Calculated properties

Task: estimate the PBEsol result for a C dopant on a N site (C(N)) (site 2 of 5) in ordered Sc0.875In0.125N (Pmmm, no. 47) (1 out of 16) (remark: doubtful).
Answer: net spin moment of the cell 0.390 μB and largest spin moment on one atom 0.139 μB

Task: estimate the PBEsol result for the (11-20) surface of Sc4Zn3Al (R-3m) (4.7 Å film).
Answer: surface energy 1.48 J/m2

Q: What does r2SCAN give for Au4In4Te7Se (Cm)?
A: The electron effective mass is 0.29 m_e.

Task: estimate the PBEsol result for InCs3Br4 (I4/mmm, no. 139).
Answer: elastic Debye temperature 113.6 K

Task: estimate the AM05 result for a neutral As vacancy (V(As)) (site 3 of 4) in Al3Ga4P3As4 (R3m, no. 160) (42-atom simulation cell) (remark: doubtful: the moment doesn't fit the electron count, so bands are partly filled on this k-mesh).
Answer: net spin moment of the cell 0.778 μB and largest spin moment on one atom 0.171 μB

When AlN (P63mc) is measured, the volume is 10.43 Å³/atom (diffraction).
Task: estimate the LAK result for rock-salt aluminum nitride.
Answer: volume 8.2 Å³/atom

Q: What does PBEsol give for a (10-10) slab of InPdTi (P6_3/mmc, no. 194) (8.0 Å thick film)?
A: The surface energy is 1.82 J/m2.

Task: estimate the r2SCAN+D3(BJ)-ATM result for Mo10Si5P (C2, no. 5).
Answer: density of states within about 0.4 eV of the Fermi level 0.670 states/eV per atom